First-principles data

| compound | space group | case | method | calculated band gap [eV] | experimental value |
|---|---|---|---|---|---|
| ThCr2Si2-type Co2LaP2 | I4/mmm | spins alternating (001) planes | r²SCAN | 0.00 | Co2LaP2 (I4/mmm): band gap 0 eV (a metal, no gap) |
| Zr5C2O3 | R-3m | on the lattice of Zr5C2N3 | PBEsol | 0.00 | - |
| MgZnO2 | Cm | - | GLLB-SC | 4.15 | Mg0.5Zn0.5O (alloy): band gap 4.5 eV (film, metastable solid solution) |
| B2 cesium chloride | - | - | PBE0@PBE | 7.08 | band gap 8.3 eV |